| Formula | Space group | Case | Method | Remark | Result | experiment |
|---|---|---|---|---|---|---|
| CaCuAl4Ge2 | R-3m | - | DFT-r2SCAN | - | formation energy from the elements -0.38 eV per atom | - |
| monoclinic Rb₂TeS₂F₄ | C2/m | - | r2SCAN+D4 | - | mean electronic dielectric constant ε_∞ 2.754; directionally averaged long-wavelength refractive index 1.660 | - |
| GeSi2 | P3m1 | -1.2% uniaxial strain along [0001] | PBEsol on HSE06 bands + SOC | - | hole mobility parallel to the applied stress at 300 K 5008 cm² V⁻¹ s⁻¹ | - |
| monoclinic SnCdO₃ | P2₁/m | -1.5% uniaxial strain along [010] | r2SCAN+D3(BJ) | - | E_strain 1.942 meV/atom; uniaxial stress (tension positive) -2.814 GPa | - |
| hexagonal Zn₃Ni₂Y | P6/mmm | - | DFT-PBEsol | - | formation energy from the elements -0.41 eV per atom | - |
| hexagonal ZnRbSb | P-6m2 | - | DFT-PBEsol | doubtful | mean electronic dielectric constant ε_∞ 14.59; directionally averaged long-wavelength refractive index 3.819 | - |
| Ga2Al3As3Sb2 | Imm2 | +1.5% biaxial strain in the (001) plane | DFT-HSE06 | - | frequency of the lowest Γ-point optical mode (negative values denote imaginary frequencies) 56.64 cm^-1 | - |
| orthorhombic LiRbBr₂ | Immm | - | DFT-HSE06 | - | calculated energy gap 5.43 eV | - |
| trigonal HfBaP₂O₈ | P-3m1 | -0.75% biaxial strain in the (0001) plane | DFT-r2SCAN | - | static relative permittivity 11.2 | - |
| monoclinic Ge₇C | Pm | - | DFT-HSE06 | - | bulk modulus B 85 GPa | - |
| Sc2Cu3Ga | R-3m | - | DFT-HSE06 | - | average DOS within approximately ±0.2 eV of the Fermi level 0.458 states/eV per atom | - |
| cubic AgCs₃Br₄ | Pm-3m | - | DFT-r2SCAN | - | formation energy from the elements -1.55 eV per atom | - |
| rhombohedral Al₄Nb | R-3m | - | DFT-r2SCAN | - | volume 16.7 Å³ per atom | - |
| hexagonal CsIBr₂ | P6₃/mmc | - | DFT-r2SCAN | - | static relative permittivity 5.5 | - |
| TaWRu4Ir2 | C2/m | - | PET-MAD-S 1.6 (machine-learned potential) | - | volume 14.4 Å³ per atom | - |
| trigonal Mg₂SiO₄ | P-3m1 | +1% biaxial strain in the (0001) plane | PET-OMat-S (machine-learned potential) | - | volume 11.0 Å³ per atom | unstrained Mg2SiO4 (Pnma): volume 10.37 Å³/atom (diffraction) |
| hexagonal La₂Cu₂GeGa | P-6m2 | - | DFT-r2SCAN | - | average DOS within approximately ±0.2 eV of the Fermi level 0.743 states/eV per atom; direction-averaged ω_p 3.196 eV; in-plane Drude plasma frequency 3.695 eV; free-carrier plasma energy in the c direction 1.827 eV; orientationally averaged ρλ figure of merit 20.45 10⁻¹⁶ Ω m²; ρλ perpendicular to the c-axis 15.62 10⁻¹⁶ Ω m² | - |
| tetragonal InSc₃N₄ | I4/mmm | - | DFT-r2SCAN | - | lattice parameter a 4.547 Å; unit-cell parameter c 9.123 Å; ρ_calc 5.382 g/cm3; average nearest-neighbor distance 2.248 Å; minimum distance from N to its nearest neighbors 2.203 Å; maximum distance from N to its first-shell neighbors 2.358 Å | - |
| orthorhombic Sn₂V₂ZrHf | Cmcm | - | r2SCAN+D3(BJ)-ATM+SOC | - | formation energy from the elements -0.30 eV per atom | - |
| tetragonal ZnCdMg₂O₄ | I-42m | +0.8% biaxial strain in the (001) plane | AM05 | - | E_strain 0.060 meV/atom; mean biaxial stress (tension positive) 0.614 GPa | - |
| tetragonal ScMgNO | P4/mmm | at 7.5 GPa | DFT-r2SCAN | - | frequency of the lowest Γ-point optical mode (negative values denote imaginary frequencies) 268.4 cm^-1; average lattice thermal conductivity at 300 K 36.13 W m⁻¹ K⁻¹; 300 K lattice thermal conductivity (LTC) transverse to the c axis 36.65 W m⁻¹ K⁻¹; lattice thermal conductivity κ_L along c at 300 K 35.09 W m⁻¹ K⁻¹; Tr(κ_L)/3 at 300 K with zero isotopic mass variance 37.44 W m⁻¹ K⁻¹ | - |
| orthorhombic GaIn₄P₄Sb | Imm2 | - | DFT-PBEsol | - | volume 25.9 Å³ per atom | - |
| monoclinic W₄S₂TeSe₅ | Cm | - | DFT-HSE06 | doubtful: it includes the strain energy of another functional's geometry | mixing energy relative to W₂STe₃ and W₂SSe₃ in the P3m1 structure 6.706 meV/atom | - |
| orthorhombic Ag₅Co | Cmmm | - | DFT-PBEsol | not the ground state | volume 15.8 Å³ per atom | - |
| monoclinic Ge₃SSe₂ | C2/c | - | DFT-PBEsol | - | frequency of the lowest Γ-point optical mode (negative values denote imaginary frequencies) -90.17 cm^-1 | - |
| rhombohedral SnCdPb₂Se₄ | R3m | - | MACE-MPA-0 (machine-learned potential) | - | shear modulus (VRH average) 16.78 GPa; E_VRH 45.04 GPa; single-crystal elastic constant C11 66.33 GPa; single-crystal elastic constant C12 38.24 GPa; single-crystal elastic constant C13 38.02 GPa; single-crystal elastic constant C33 67.38 GPa | - |
| NbRh2Al3 | P4/mmm | -1% biaxial strain in the (001) plane | DFT-r2SCAN | - | (001) out-of-plane strain 1.050 % | - |
| CdBr2 | Fm-3m | - | LAK | - | formation energy from the elements -1.00 eV per atom | CdBr2 (R-3m): formation enthalpy -75.8 kcal/mol (298 K) |
| rhombohedral RhCsSe₂ | R-3m | - | revTPSS | - | volume 25.3 Å³ per atom | - |
| orthorhombic GaAl₂Ag₃Au₃Y₃ | Imm2 | +3.6% uniaxial strain along [001] | vdW-DF-cx | - | average DOS within approximately ±0.4 eV of the Fermi level 0.374 states/eV per atom; E_strain 3.451 meV/atom; uniaxial stress (tension positive) 1.452 GPa | - |
| monoclinic NbAlO₄ | P2/c | -2% biaxial strain in the (100) plane | DFT (LDA) | - | volume 9.7 Å³ per atom | - |
| Sc5Ga3N8 | Immm | - | DFT-PBEsol | - | orientationally averaged effective hole mass (harmonic average) 0.391 m0; shear modulus (VRH average) 141.0 GPa; E_VRH 345.7 GPa; Voigt-Reuss-Hill Poisson ratio ν_VRH 0.226; longitudinal wave velocity of the polycrystalline aggregate 8.633 km/s | - |